At the HSE06 level, Hf2Ti2MoIr3 (No. 119) (remark: doubtful: it includes the strain energy of another functional's geometry) shows a formation enthalpy of -0.93 eV/atom. According to TM, RuPt2Ni2Ga5 (No. 99) (remark: doubtful: it includes the strain energy of another functional's geometry) has a formation enthalpy of -0.50 eV/atom. According to PET-MAD-S 1.6 (machine-learned potential), Ag2InGa4 (C2/m) has a formation enthalpy of 0.09 eV/atom. At the LDA level, NiAgPd2Au2 (P3m1) (remark: doubtful: it includes the strain energy of another functional's geometry) shows a formation enthalpy of 0.07 eV/atom. At the PBEsol level, Cu8Sn (I4/mmm) shows a formation enthalpy of 0.01 eV/atom. According to vdW-DF2, CdSr2IrO5 (Immm) has a formation enthalpy of -1.92 eV/atom. At the SCAN level, Nb2TaMoSe8 (Pmm2) (remark: doubtful: it includes the strain energy of another functional's geometry) shows a formation enthalpy of -0.82 eV/atom. At the HSE06 level, LiAgAl2Se4 (No. 82) shows a formation enthalpy of -1.01 eV/atom. At the PBEsol level, SrLaN (No. 129) shows a formation enthalpy of -0.80 eV/atom. According to SevenNet-l3i5 (machine-learned potential), Ga2Si2O7 (C2/m) has a formation enthalpy of -2.29 eV/atom. According to r2SCAN, Ti2Ni6B (No. 225) has a formation enthalpy of -0.33 eV/atom. According to r2SCAN, Cd6SnS3Se4 (Cm) (remark: doubtful: it includes the strain energy of another functional's geometry) has a formation enthalpy of -0.63 eV/atom. According to LDA, MoAu3Te4 (No. 215) (remark: doubtful: it includes the strain energy of another functional's geometry) has a formation enthalpy of 0.02 eV/atom. According to PBEsol, La3Au2 (P4/mbm) has a formation enthalpy of -0.62 eV/atom. According to r2SCAN, Sr2AuIn (No. 38) has a formation enthalpy of -0.62 eV/atom. At the N12 level, La2Rh (No. 166) shows a formation enthalpy of -0.46 eV/atom. At the PET-OMat-S (machine-learned potential) level, Ga3N2P (R3) shows a formation enthalpy of -0.28 eV/atom. At the SCAN level, SrNiMnGe2 (I-4m2) (remark: doubtful: it includes the strain energy of another functional's geometry) shows a formation enthalpy of -0.49 eV/atom. At the HSE06 level, Ag3YGa2Se6 (I-4) shows a formation enthalpy of -0.79 eV/atom. According to SevenNet-0 (machine-learned potential), Nb6W5Ni (No. 71) has a formation enthalpy of -0.14 eV/atom. At the OFR2 level, Y2Cu2S (No. 187) shows a formation enthalpy of -0.94 eV/atom. According to PBEsol, Li2UO4 (Cmmm) has a formation enthalpy of -2.69 eV/atom. When Li2UO4 (Pnma) is measured, the formation enthalpy is -1970 kJ/mol (298.15 K, solution calorimetry). At the vdW-DF level, ordered Sc2Zn0.5Cd0.5Ga (No. 123) (remark: doubtful: it includes the strain energy of another functional's geometry) shows a formation enthalpy of -0.46 eV/atom. At the PET-OMAD-S (machine-learned potential) level, ordered K0.5Na0.5SrCl3 (No. 146) shows a formation enthalpy of -2.26 eV/atom. According to r2SCAN, IrCu7 (No. 187) has a formation enthalpy of 0.26 eV/atom. According to rev-vdW-DF2, CaPdCl6 (R-3m) has a formation enthalpy of -1.26 eV/atom. According to MACE-MPA-0 (machine-learned potential), Pt2Sn3 (P63/mmc) has a formation enthalpy of -0.50 eV/atom. According to r2SCAN, Hf3Ru2Ni (No. 139) (I4/mmm chemical order, 56% hetero-pairs) has a formation enthalpy of -0.67 eV/atom. According to RPA@PBEsol, Ru2Mn (P-3m1) (remark: not the ground state; doubtful: it includes the strain energy of another functional's geometry) has a formation enthalpy of 0.24 eV/atom. According to HSE06, RuPdSb (F-43m) has a formation enthalpy of -0.20 eV/atom. According to SevenNet-0 (machine-learned potential), Mg2Ta2Sc (No. 139) has a formation enthalpy of 0.23 eV/atom. According to PET-OMat-S (machine-learned potential), Ca2VInAl2S8 (P-42m) has a formation enthalpy of -1.20 eV/atom.